{"compound": "A15 Mo3Si", "space_group": "Pm-3n", "method": "PBEsol", "bulk modulus B [GPa]": 268}
{"compound": "V7Ni", "space_group": "Im-3m", "method": "HSE06", "computed band gap [eV]": 0.00}
{"compound": "Ge4SSe3", "space_group": "Cmmm", "method": "SOGGA", "average volume per atom [Å^3/atom]": 20.5}
{"compound": "Al3B2Sb5", "space_group": "No. 119", "system": "-3% biaxial strain in the (001) plane", "method": "HSE06", "average volume per atom [Å^3/atom]": 23.5}
{"compound": "Hf3ZrIn2C2", "space_group": "No. 187", "method": "BEEF-vdW", "remark": "doubtful: it includes the strain energy of another functional's geometry", "total-energy difference E − E(ordered P3m1) [meV/atom]": 0.091}
{"compound": "Ba2RuFeO6", "space_group": "No. 225", "system": "-0.75% uniaxial strain along [111]", "method": "PBEsol+DMFT", "maximum long-time d-shell magnetic moment in the paramagnetic phase [μ_B]": 4.625, "maximum equal-time d-shell moment [μ_B]": 4.662}
{"compound": "CdY2GaO", "space_group": "P4/mmm", "method": "PBEsol", "E_f [eV per atom]": -1.20}
{"compound": "Al3BAs4", "space_group": "No. 160", "method": "revTPSS", "average volume per atom [Å^3/atom]": 20.7}
{"compound": "C2H5F6N2Bi", "space_group": "P21/c", "system": "on the lattice of C2H5F6N2Sb", "method": "HSE06+D3", "computed band gap [eV]": 4.66}
{"compound": "LiNbO3-type ZnTiO3", "space_group": "R3c", "system": "+1.5% shear strain between [0001] and [1-100]", "experimental value": "unstrained ZnTiO3 (R-3): band gap = 3.1 eV", "method": "vdW-DF", "computed min. direct gap [eV]": 3.027}
{"compound": "Ti2HfMoC4", "space_group": "No. 12", "system": "-0.75% biaxial strain in the (001) plane", "method": "PBEsol+DMFT", "maximum long-time d-shell magnetic moment in the paramagnetic phase [μ_B]": 0.099, "maximum equal-time d-shell moment [μ_B]": 1.726, "quasiparticle mass enhancement": 1.065}
{"compound": "MgCrBr6", "space_group": "No. 148", "method": "PBEsol", "net spin moment [Bohr magnetons per atom]": 0.25}
{"compound": "HfFe4Pd", "space_group": "No. 216", "method": "optB88-vdW", "DOS near EF (about ±0.2 eV) [states/eV per atom]": 0.931, "spin polarization near the Fermi level [%]": -29.32, "largest local spin magnetic moment μ_spin [μ_B]": 2.132}
{"compound": "C14H4S12", "space_group": "No. 2", "system": "at 2 GPa", "experimental value": "C14H4S12 (P-1) at ambient pressure: volume = 15.67 Å³/atom (292 K, diffraction)", "method": "CHGNet 0.3.0+D3(BJ) (machine-learned potential)", "average volume per atom [Å^3/atom]": 13.4}
{"compound": "V5RuSi2", "space_group": "No. 115", "method": "r²SCAN", "E_f [eV per atom]": -0.63}
{"compound": "Ba3W2O9", "space_group": "No. 166", "method": "r²SCAN", "C33 [GPa]": 168.0, "C44 [GPa]": 51.65, "Poisson's ratio νH in the Hill approximation": 0.266, "polycrystalline longitudinal elastic wave velocity vl [km/s]": 5.005, "polycrystalline shear wave velocity [km/s]": 2.828, "Debye characteristic temperature from elastic data [K]": 386.2}